{"formula": "GeSi₃", "sg": "P3m1, No. 156", "case": "+2.4% biaxial strain in the (0001) plane", "xc": "GFN1-xTB (tight binding)", "atomic volume [Å3/atom]": 23.4}
{"formula": "2H-SnS₂", "sg": "P-3m1, No. 164", "xc": "PBE+D3", "atomic volume [Å3/atom]": 23.3}
{"formula": "Ag₅CoSn₂", "sg": "Pmm2, No. 25", "xc": "LDA", "atomic volume [Å3/atom]": 16.6}
{"formula": "rhombohedral Al4C3", "sg": "R-3m", "case": "+3% biaxial strain in the (0001) plane", "experimental value": "unstrained Al4C3 (R-3m): volume = 11.42 Å³/atom (diffraction)", "xc": "GGA-PBE", "atomic volume [Å3/atom]": 12.3}
{"formula": "ThRu₃Si₂", "sg": "P6/mmm, No. 191", "case": "+1% biaxial strain in the (11-20) plane", "xc": "r²SCAN", "atomic volume [Å3/atom]": 16.6}
{"formula": "KCrGeO4", "sg": "P213", "xc": "PBE+U", "atomic volume [Å3/atom]": 18.9}
{"formula": "SnSi3", "sg": "R-3m", "xc": "SevenNet-0 (machine-learned potential)", "atomic volume [Å3/atom]": 23.4}
{"formula": "FeCo₂Sn₃", "sg": "Cmmm, No. 65", "case": "-0.5% uniaxial strain along [100]", "xc": "PET-OMat-S (machine-learned potential)", "atomic volume [Å3/atom]": 17.5}